DFT results

With r2SCAN, we obtain for CuAlSi2N4 (Pc) a mean atomic volume of 9.9 Å³/atom.

With r2SCAN, we obtain for KNaCaNbAs₃ (Pnma, No. 62) a mean atomic volume of 26.9 Å³/atom.

With r2SCAN+rVV10, we obtain for Sn₉Te₁₀ (P4/mmm, No. 123) a mean atomic volume of 32.1 Å³/atom.

Calculations on Ti₁₁IrO₂₄ (C2, No. 5) with r2SCAN+U yield a mean atomic volume of 11.5 Å³/atom.

With HSE06, we obtain for AgBiMnTeO6 (P21) a mean atomic volume of 12.8 Å³/atom.

With HSE06+D3, we obtain for WMo₂S₁₄ (C2, No. 5) a mean atomic volume of 22.5 Å³/atom.

Calculations on BaCaS₂ (R-3m, No. 166) with r2SCAN yield a mean atomic volume of 27.9 Å³/atom.

Calculations on BaZr₂IrTe₆ (C2/m, No. 12) with r2SCAN yield a mean atomic volume of 34.5 Å³/atom.

Calculations on TlAuS2 (Pnnm) with HSE06 yield a mean atomic volume of 27.2 Å³/atom.

Calculations on WMoO₆ (P2₁, No. 4) with r2SCAN+rVV10 yield a mean atomic volume of 12.7 Å³/atom.

Experimentally, NiP (Pbca) has a volume of 12.72 Å³/atom (diffraction). With r2SCAN, we obtain for NiP (nickel monophosphide) (Pbca, No. 61) a mean atomic volume of 12.5 Å³/atom.

Calculations on MnCo₂Al₄ (R-3m, No. 166) with r2SCAN yield a mean atomic volume of 13.2 Å³/atom.

With r2SCAN, we obtain for BaRu₂As₂ (Fddd, No. 70) a mean atomic volume of 21.4 Å³/atom.

Calculations on RbLi₄Ti₁₆Ga₁₄Al₄ (P4/mmm, No. 123) with r2SCAN+rVV10 yield a mean atomic volume of 17.0 Å³/atom.

Calculations on Bi₂Mg₈O₁₁ (P2, No. 3) with r2SCAN+U yield a mean atomic volume of 11.4 Å³/atom.

Calculations on HfCdB (R-3m, No. 166) with r2SCAN yield a mean atomic volume of 15.7 Å³/atom.

In the lab, PS (C2/c) shows a volume of 23.57 Å³/atom (diffraction). Calculations on PS (P2₁/c, No. 14) with r2SCAN+rVV10 yield a mean atomic volume of 24.0 Å³/atom.

Calculations on Pd₃AsS₅ (P2₁2₁2₁, No. 19) with r2SCAN yield a mean atomic volume of 18.5 Å³/atom.

With r2SCAN+rVV10, we obtain for Sr₉In₂As₆Te₃ (Aem2, No. 39) a mean atomic volume of 32.3 Å³/atom.

With r2SCAN, we obtain for BaCa₄Pt₂In (I4/mcm, No. 140) a mean atomic volume of 29.5 Å³/atom.

With r2SCAN+rVV10, we obtain for Cu₂ReCl₆ (P2₁/c, No. 14) a mean atomic volume of 21.3 Å³/atom.

Experimentally, LaF3 (P63/mmc) has a volume of 13.70 Å³/atom (diffraction). Calculations on LaF₃ (lanthanum trifluoride) (P6₃/mmc, No. 194) with r2SCAN yield a mean atomic volume of 13.7 Å³/atom.

With r2SCAN+rVV10, we obtain for Cr₂Hf₂VReO₁₆ (P-1, No. 2) a mean atomic volume of 15.8 Å³/atom.

Calculations on Zr₃Pb₂N₂ (R-3m, No. 166) with r2SCAN yield a mean atomic volume of 19.0 Å³/atom.

In experiments on TeO2 (Pbca), the volume is 15.36 Å³/atom (diffraction). With r2SCAN+rVV10, we obtain for beta-tellurium(IV) oxide (Pbca, No. 61) a mean atomic volume of 15.5 Å³/atom.

With r2SCAN, we obtain for MgZrTa₂N₄ (P-3m1, No. 164) a mean atomic volume of 10.8 Å³/atom.

In the lab, NaBiO3 (R-3) shows a volume of 14.30 Å³/atom (diffraction). With HSE06, we obtain for ilmenite NaBiO3 (R-3) a mean atomic volume of 14.4 Å³/atom.

With r2SCAN, we obtain for Ta₂RuAu (I4/mmm, No. 139) a mean atomic volume of 16.3 Å³/atom.

With r2SCANh, we obtain for SrAl₂Si₂C₄ (P4/m, No. 83) a mean atomic volume of 12.0 Å³/atom.

Calculations on SrNiCu (P-3m1) with r2SCAN+rVV10 yield a mean atomic volume of 22.8 Å³/atom.

Calculations on Y₇Cu₁₆BeO₃₂ (P1, No. 1) with HSE06 yield a mean atomic volume of 10.8 Å³/atom.

In experiments on BeAl2O4 (Pnma), the volume is 8.16 Å³/atom (diffraction). Calculations on BeAl₂O₄ (beryllium aluminum oxide) (Imma, No. 74) with r2SCAN yield a mean atomic volume of 8.2 Å³/atom.